DFT results

- ordered In0.75Ga0.25N (space group P3m1), (10-10) plane strained biaxially by +2.4%: PBE average volume per atom 15 A^3/atom
- Ti2WNiSi4 (space group Pm), +2.4% biaxial strain in the (001) plane, other dimensions held: PBE density of states within about 0.2 eV of the Fermi energy 0.524 states/eV per atom
- ZrTaAlC (space group P-6m2): MACE-MPA-0 (machine-learned potential) average volume per atom 16 A^3/atom
- Bi2PbSe4, 2D form, uniaxial strain of +3% in the sheet plane, transverse to the shortest primitive vector: WC calculated band gap Eg 0.8 eV
- Al2CuNi (space group P4/mmm), +3% axial strain in the [001] direction: revPBE (remark: doubtful) energy relative to the unstrained structure 2.496 meV per atom
- ordered CdS0.75Te0.25 (space group Cm): AM05 hole eff. mass (directional harmonic avg.) 0.259 m_0
- WHfO5 (space group Pmc21): PBE (remark: doubtful) hole eff. mass (directional harmonic avg.) 4.959 m_0
- Co3Tb2P5 (space group Ibam): PBE average volume per atom 14 A^3/atom
- ordered Si0.5Ge0.5 (space group Pmma), -0.8% axial strain in the [001] direction: PBEsol (remark: without LO-TO splitting) top zone-centre optical mode 482 cm-1; vs observed: Si0.5Ge0.5 (diamond-type random alloy, Fd-3m): highest zone-centre phonon 490 cm⁻¹ (film, 300 K, Raman scattering)
- InAgCl4 (space group R-3m): PBE+D3(BJ) ΔHf -0.8 eV atom⁻¹
- Ge2Si (space group P3m1): HSE06 calculated minimum direct band gap 0.605 eV
- Mg3YSi2 (space group P6/mmm): PBEsol density of states within about 0.2 eV of the Fermi energy 0.454 states/eV per atom
- 1T-titanium diselenide, (0001) plane strained biaxially by +2%: PBE+D3(BJ) frequency of the lowest Γ-point optical mode (negative values denote imaginary frequencies) 139.6 cm-1
- ordered Ta0.8Nb0.2C (space group I4/mmm), sheared by +3.6% between the [001] and [110] axes: PBE density of states within about 0.2 eV of the Fermi energy 0.325 states/eV per atom, energy relative to the unstrained structure 8.112 meV per atom, σ_shear 6.367 GPa
- ordered Sn0.25Si0.25Ge0.5 (space group R3m), biaxially strained by +1.6% in the (0001) plane, cell otherwise fixed: MACE-MPA-0 (machine-learned potential) energy relative to the unstrained structure 5.560 meV per atom, avg. in-plane stress (+ = tension) 2.102 GPa
- Rb2PtS2 (space group Immm), -1.2% uniaxial strain along [100]: HSE06@PBE calculated minimum direct band gap 2.982 eV
- h-boron nitride (space group P63/mmc), biaxially strained by -3% in the (0001) plane, cell otherwise fixed: rev-vdW-DF2 calculated band gap Eg 3.8 eV; vs observed: unstrained BN (hexagonal (h-BN), P63/mmc): band gap 5.8 eV (reflection)
- TiGeO4 (space group Cmmm): PET-OMat-S+D3(BJ) (machine-learned potential) average volume per atom 10 A^3/atom
- Al2PAs (space group P3m1): GFN1-xTB (tight binding) average volume per atom 21 A^3/atom
- Cr4Al13As4 (space group F-43m): PBE average volume per atom 16 A^3/atom
- ZrSi4C3Ge2 (space group R3m): rev-vdW-DF2 average volume per atom 14 A^3/atom
- TiHfN (space group Pmn21), (010) plane strained biaxially by +1.2%: PBE density of states within about 0.2 eV of the Fermi energy 0.466 states/eV per atom
- ε-iron: PBEsol density of states within about 0.2 eV of the Fermi energy 1.198 states/eV per atom, Fermi velocity averaged over the Fermi surface 3.700 10⁵ m/s, isotropic shear modulus μ (Hill approximation) 202.0 GPa, VRH Young's modulus 502.2 GPa, elastic modulus C11 599.6 GPa, elastic modulus C12 197.2 GPa; vs observed: Fe (Im-3m): shear modulus 83 GPa (298 K); Fe (bcc): Young's modulus 205 GPa (polycrystal, randomly oriented grains)
- ordered Ta0.8Nb0.2N (space group Amm2): PBE average volume per atom 11 A^3/atom
- Ga2Ca (space group P6/mmm), P-3m1 before relaxation: PBE (remark: doubtful: it includes the strain energy of another functional's geometry) relative energy vs. the R-3m polymorph -130.0 meV per atom
- Rb2FBr (space group P4/mbm), ε = +1% along [100], all other strain components zero: r2SCAN calculated minimum direct band gap 4.344 eV
- In2NP (space group P-6m2): LDA (remark: doubtful) density of states within about 0.2 eV of the Fermi energy 0.232 states/eV per atom
- HfGe5N8 (space group I-4): PET-OMat-S (machine-learned potential) ΔHf -0.2 eV atom⁻¹
- NbScSr2O6 (space group Pmm2): WC calculated minimum direct band gap 1.530 eV
- rhombohedral bismuth ferrite (space group R3c), (0001) plane strained biaxially by +1.5%: SevenNet-l3i5 (machine-learned potential) average volume per atom 13 A^3/atom; vs observed: unstrained BiFeO3 (R3c): volume 12.40 Å³/atom (10 K, diffraction)
- ordered Ta0.5Nb1.5CN (space group I4/mmm), (001) plane strained biaxially by -0.5%: PBEsol density of states within about 0.2 eV of the Fermi energy 0.402 states/eV per atom, energy relative to the unstrained structure 1.399 meV per atom, avg. in-plane stress (+ = tension) -4.215 GPa
- CrNbZrN3 (space group Imm2): SevenNet-0 (machine-learned potential) average volume per atom 11 A^3/atom